## AgInOS [P21/c], on the lattice of AgGaOS
r2SCAN results
energy at which optical absorption first reaches 10 per micrometre: 2.966 eV
R at 589 nm: 19.92 %
real part of the complex refractive index at 589 nm: 2.586
k at 589 nm: 0.242
real part of the complex refractive index at 193 nm: 1.754
k at 193 nm: 1.354

## BaSP2O8 [C2/m]
HSE06 results
mass density: 3.753 g/cm³
mean nearest-neighbour distance: 1.658 Å
lattice constant a: 7.970 Å
b-axis lattice constant: 5.143 Å
unit-cell edge length c: 7.792 Å
β angle of the conventional unit cell: 95.33 °

## Ti4P5 [I4/m]
r2SCAN results
formation enthalpy: -1.0 eV/atom

## Cu3Co4Ag [Cm]
PBEsol results
mean density of states in a window of roughly ±0.2 eV centred on EF: 0.757 states/eV per atom
electron spin polarization in an energy window around EF: -53.61 %
maximum spin magnetic moment on a single atom: 1.656 μB

## RbNaMoF6 [P312]
PBEsol results
formation enthalpy: -2.7 eV/atom

## TiSn3SSe7 [P3m1]
HSE06+D3(BJ) results
atomic volume: 23 Å3/atom

## Bi4SiS4 [Cc]
vdW-DF results
remark: doubtful: it includes the strain energy of another functional's geometry
formation enthalpy: -0.3 eV/atom

## C5H7F2N5 [Pnma]
HSE06+D3 results
mass density: 1.693 g/cm³
mean nearest-neighbour distance: 1.150 Å
lattice constant a: 13.11 Å
b-axis lattice constant: 6.196 Å
unit-cell edge length c: 8.460 Å
d_avg (F site to first-shell neighbours): 1.350 Å

## CaCu2GeS4 [I-42m]
HSE06 results
calculated E_gap: 2.6 eV

## wurtzite silicon carbide
HSE06@PBE results
calculated smallest direct gap: 5.081 eV
experiment: SiC (3C, F-43m): smallest direct gap 6.0 eV (298 K)

## C3I3N3 [R-3c]
r²SCAN50+SOC results
calculated E_gap: 6.0 eV

## Ba2MgSe2F2 [P-4m2]
PBEsol results
incompressibility: 49 GPa

## Cu2ZnGeTe4 [Ama2], -0.75% uniaxial strain parallel to [010]
r2SCAN results
atomic volume: 27 Å3/atom

## C14H12Ag2F6N4O4 [P-1]
r²SCAN+rVV10 results
atomic volume: 10 Å3/atom
experiment: volume 10.90 Å³/atom (293 K, diffraction)

## Zr2Pt2GaBi [I-42d], (110) plane strained biaxially by +2%
HSE06 results
electron effective mass m*: 0.71 m0

## MgGeTe2 [P4/mmm]
PBEsol results
atomic volume: 26 Å3/atom

## WC-type NbN [P-6m2], +0.75% shear strain between [1-100] and [0001]
MS2 results
mean density of states in a window of roughly ±0.2 eV centred on EF: 0.092 states/eV per atom

## ZnTiO3 [I4/mcm]
vdW-DF-C09 results
calculated E_gap: 1.6 eV
experiment: ZnTiO3 (R-3): band gap 3.06 eV

## Pt6GeSi2 [Fmmm], (001) plane strained biaxially by +0.8%
PBEsol results
atomic volume: 16 Å3/atom

## K2MgGeS4 [I-42m]
PET-MAD-S 1.6 (machine-learned potential) results
Voigt–Reuss–Hill shear modulus: 16.57 GPa
E_Hill: 41.71 GPa
C11: 52.43 GPa
C12: 12.94 GPa
C13: 10.57 GPa
C33: 93.76 GPa

## CrPt9Ag2 [P4/mmm], spins alternating (110) planes
r2SCAN results
atomic volume: 15 Å3/atom

## Sc3RhCo2 [I4/mmm]
PBEsol results
mean density of states in a window of roughly ±0.4 eV centred on EF: 0.498 states/eV per atom
maximum spin magnetic moment on a single atom: 0.000 μB

## CaIn2SiO6 [Cc]
optPBE-vdW results
calculated smallest direct gap: 2.318 eV

## LiHSe [Cc]
r2SCAN results
energy at which optical absorption first reaches 10 per micrometre: 5.133 eV
R at 589 nm: 10.38 %
real part of the complex refractive index at 589 nm: 1.950
k at 589 nm: 0.000
real part of the complex refractive index at 193 nm: 2.548
k at 193 nm: 1.166